Calculated properties

KV2F6 [P4/mmm]
functional: r²SCAN+U
maximum on-site magnetic moment: 1.86 Bohr magnetons
net magnetization: 0.00 T
energy of the lowest non-ferromagnetic order relative to the ferromagnetic state: -12 meV per magnetic atom

Cr2O3 [P2_12_12_1]
functional: r²SCAN+U
maximum on-site magnetic moment: 2.40 Bohr magnetons
net magnetization: 0.00 T
energy of the lowest non-ferromagnetic order relative to the ferromagnetic state: -7 meV per magnetic atom
experiment: Cr2O3 (corundum, R-3c): ordered moment 2.8 μB (for Cr, neutron diffraction)

Gd3Ga5O12 garnet
functional: r²SCAN
remark: the magnetic order is undecided
maximum on-site magnetic moment: 6.88 Bohr magnetons
net magnetization: 0.00 T
energy of the lowest non-ferromagnetic order relative to the ferromagnetic state: 0.0 meV per magnetic atom

Co(ClO2)(ClO4)Cl [P-1]
functional: r²SCAN+U
remark: the magnetic order is undecided
maximum on-site magnetic moment: 2.64 Bohr magnetons
net magnetization: 0.07 T
energy of the lowest non-ferromagnetic order relative to the ferromagnetic state: -31 meV per magnetic atom

CoTcCl5 [C2/m]
functional: r²SCAN+U+rVV10
maximum on-site magnetic moment: 2.64 Bohr magnetons
net magnetization: 0.00 T
energy of the lowest non-ferromagnetic order relative to the ferromagnetic state: -13 meV per magnetic atom

tetragonal Mn2RhSn
functional: r²SCAN
maximum on-site magnetic moment: 3.88 Bohr magnetons
net magnetization: 0.00 T
abs(P(EF)): 0.0 %
energy of the lowest non-ferromagnetic order relative to the ferromagnetic state: -136 meV per magnetic atom
experiment: ordered moment 3.47 μB (inverse tetragonal Heusler, for Mn, 1.8 K, powder neutron diffraction), saturation moment per atom 0.4925 μB (inverse tetragonal Heusler, 1.8 K, SQUID magnetometry)

CsFeOSe [Ima2]
functional: r²SCAN
maximum on-site magnetic moment: 3.29 Bohr magnetons
net magnetization: 0.00 T
energy of the lowest non-ferromagnetic order relative to the ferromagnetic state: -518 meV per magnetic atom

BiCrTeO6 [P312]
functional: r²SCAN
maximum on-site magnetic moment: 2.39 Bohr magnetons
net magnetization: 0.00 T
energy of the lowest non-ferromagnetic order relative to the ferromagnetic state: -8.7 meV per magnetic atom

Th3PaO8 [R-3m]
functional: r²SCAN
maximum on-site magnetic moment: 0.77 Bohr magnetons
net magnetization: 0.07 T
energy of the lowest non-ferromagnetic order relative to the ferromagnetic state: 16 meV per magnetic atom

MgV4O5 [R3m]
functional: r²SCAN+U
maximum on-site magnetic moment: 2.18 Bohr magnetons
energy of the lowest non-ferromagnetic order relative to the ferromagnetic state: -393.1 meV per magnetic atom

Na2FeO3 [C2/m]
functional: r²SCAN+U
maximum on-site magnetic moment: 3.28 Bohr magnetons
net magnetization: 0.00 T
energy of the lowest non-ferromagnetic order relative to the ferromagnetic state: -64 meV per magnetic atom

LiMnSe2 [P3m1]
functional: r²SCAN
maximum on-site magnetic moment: 3.91 Bohr magnetons
net magnetization: 0.49 T
abs(P(EF)): 100 %